Calculated properties

crystal  space group  case  theory  result  measured
TaV4W5  P4/mmm  -  DFT-PBEsol  V/N 14.6 Å³/atom  -
orthorhombic BeSiN2  Pna2_1, orthorhombic  -1.5% biaxial strain in the (010) plane  DFT-HSE06  lattice parameter a 4.887 Å; lattice parameter b 5.769 Å; length of lattice vector c 4.590 Å; calculated density 3.342 g/cm^3; average nearest-neighbor distance ⟨dNN⟩ 1.726 Å; minimum first-shell coordination distance d_min of Si 1.719 Å  BeSiN2 (Pna21): a = 4.977, b = 5.747, c = 4.674 Å (diffraction, on the paper's own axes); unstrained BeSiN2 (Pna21): density = 3.24 g/cm³ (298 K, X-ray)
PbO  Amm2, orthorhombic  -  evGW@r2SCAN  computed smallest direct gap 2.927 eV  PbO (P4/nmm): smallest direct gap = 2.84 eV (300 K, optical absorption)
NbTaK2O6  Imm2, orthorhombic  -  r2SCAN+rVV10  electron effective mass 0.48 m₀  -